Lattice constant a: calculated and measured

KAuF4 (I4/mcm)
- calculated, DFT-PBEsol: 6.028 Å
- calculated, DFT-HSE06: 6.131 Å
- calculated, DFT-PBE: 6.218 Å
- expt.: 5.99 Å (KBrF4 type, X-ray powder diffraction)

YbCd6 (I23)
- calculated, PBE0: 15.76 Å
- calculated, DFT-PBEsol: 15.42 Å
- calculated, DFT-PBE: 15.81 Å
- calculated, DFT-HSE06: 15.8 Å
- calculated, DFT (LDA): 15.17 Å
- expt.: 15.638 Å (diffraction)

RbZnSb (P63/mmc)
- calculated, DFT-r2SCAN: 4.548 Å
- calculated, DFT-HSE06: 4.572 Å
- expt.: 4.547 Å (single crystal, 100 K, single-crystal X-ray diffraction)

LiSrNiF6 (P-31c)
- calculated, PBE+U: 5.225 Å
- expt.: 5.124 Å (Guinier-de Wolff X-ray powder diffraction)

YCuPb (P63mc)
- calculated, DFT-r2SCAN: 4.578 Å
- expt.: 4.559 Å (X-ray powder diffraction)

Mg3As2 (Pn-3m)
- calculated, DFT-PBE: 6.215 Å
- calculated, DFT-r2SCAN: 6.163 Å
- calculated, DFT-PBEsol: 6.163 Å
- expt.: 6.1 Å (diffraction)

Ti4Ni4Si7 (I4/mmm)
- calculated, DFT-PBE: 12.57 Å
- expt.: 12.575 Å (Co4Zr4Ge7 type)

LaVGe3 (P63/mmc)
- calculated, DFT-PBE: 6.308 Å
- calculated, DFT-r2SCAN: 6.264 Å
- expt.: 6.259 Å (polycrystal, powder X-ray diffraction)

sulvanite-type Cu3NbS4
- calculated, DFT-PBE: 5.541 Å
- expt.: 5.5 Å (294 K, diffraction)
- expt.: 5.501 Å (powder XRD)

YCoC (P42/mmc)
- calculated, DFT-r2SCAN: 3.634 Å
- expt.: 3.65 Å

Mn4Ta2O9 (P-3c1)
- calculated, PBE+U: 5.382 Å
- expt.: 5.337 Å (hexagonal, Mn4Nb2O9 type)
- expt.: 5.334 Å (synchrotron powder X-ray diffraction)
- expt.: 5.31 Å (trigonal corundum-derived, 298 K, powder X-ray diffraction)

Zn3P2S8 (P-4n2)
- calculated, DFT (LDA): 7.583 Å
- calculated, HSE06+D3: 7.69 Å
- calculated, DFT-PBE: 7.908 Å
- calculated, PBE0: 7.891 Å
- calculated, DFT-HSE06: 7.901 Å
- expt.: 7.823 Å (diffraction)